First-principles data

TiVGaC (P63mc) by r2SCAN -> enthalpy of formation -0.7 eV/atom
CsYI4 (C2/c), (010) surface by r2SCAN+rVV10 -> surface energy per unit area 0.1 J m-2
Mn3Co intermetallic (Cmcm) by r2SCAN -> crystal density 7.21 g/cm³, formation energy ΔE_cp relative to the most competing phases 64 meV per atom, crystal binding energy relative to isolated atoms 3.71 eV/atom, N(E_F) 0.46 per eV per atom
CO2 (Pa-3), (210) surface by r2SCAN+rVV10 -> surface energy per unit area 0.1 J m-2
Gd4Na5Si4O16F (I-4) by HSE06 -> calculated band gap 6.5 eV
Ge6SiO8 (P63mc) by r2SCAN -> crystal density 4.07 g/cm³, formation energy ΔE_cp relative to the most competing phases 166 meV per atom, crystal binding energy relative to isolated atoms 4.91 eV/atom
iron indium oxide Fe29InO40 (I-4) by r2SCAN+U -> crystal density 5.18 g/cm³, formation energy ΔE_cp relative to the most competing phases 6 meV per atom
InBa2O3F (P4/nmm) by HSE06 -> calculated band gap 3.6 eV; vs lab value: band gap 4.28 eV (powder, diffuse reflectance)
Sc4FeAl3 (Im-3m) by r2SCAN, from the Fermi surface -> average unscreened plasma frequency 2.88 eV
CaRhBi2 intermetallic (P4/nmm) by r2SCAN+rVV10 -> crystal density 9.20 g/cm³, formation energy ΔE_cp relative to the most competing phases 32 meV per atom, crystal binding energy relative to isolated atoms 3.84 eV/atom, N(E_F) 0.51 per eV per atom
ScMn2 intermetallic (Cmcm) by r2SCAN -> calculated band gap 0.0 eV
YMn8Fe4 intermetallic (Cm) by r2SCAN -> bulk modulus B 81 GPa
Ti3Re2OsSi3 (Amm2) by r2SCAN -> crystal density 10.28 g/cm³, formation energy ΔE_cp relative to the most competing phases -4 meV per atom, crystal binding energy relative to isolated atoms 6.51 eV/atom, N(E_F) 0.24 per eV per atom
TiPt12In3 intermetallic (P4/mmm), (112) face by r2SCAN -> work function Φ 4.8 eV
L12 PdCu3 (Pm-3m) by r2SCAN -> minimum swap energy ΔE_swap over pairs of unlike atoms 0.33 eV
clinopyroxene NiCaGe2O6, neutral missing Ni atom by r2SCAN+U -> change in total supercell magnetisation on introducing a vacancy 4 μB
potassium holmium oxide KHoO2 (R-3m) by r2SCAN -> minimum swap energy ΔE_swap over pairs of unlike atoms 3.46 eV
Y3BCl3 (I4132) by r2SCAN -> crystal density 3.96 g/cm³, formation energy ΔE_cp relative to the most competing phases -50 meV per atom, crystal binding energy relative to isolated atoms 4.99 eV/atom, N(E_F) 0.31 per eV per atom
barium silver tin sulfide BaAg2SnS4 (P3121) by HSE06 -> calculated minimum direct band gap 2.15 eV, calculated energy gap including spin-orbit interaction 1.95 eV; vs lab value: BaAg2SnS4 (orthorhombic, I222): band gap 1.77 eV (single crystal)
dinickel nitride (P4/mmm) by r2SCAN -> crystal density 7.79 g/cm³, formation energy ΔE_cp relative to the most competing phases 95 meV per atom, crystal binding energy relative to isolated atoms 4.61 eV/atom, N(E_F) 0.66 per eV per atom
Pr2Pd3Al5 (Ibam) by r2SCAN (remark: 4f moments left out) -> total magnetic moment per atom 0.0 Bohr magnetons per atom
magnesium zinc selenide MgZnSe2 (I-42d), (110) face by r2SCAN -> ionization potential 6.2 eV
Hf4ON (P21/c) by r2SCAN -> total magnetic moment per atom 0.0 Bohr magnetons per atom
Th2In intermetallic (I4/mcm), (101) face by r2SCAN+rVV10 -> surface energy per unit area 1.4 J m-2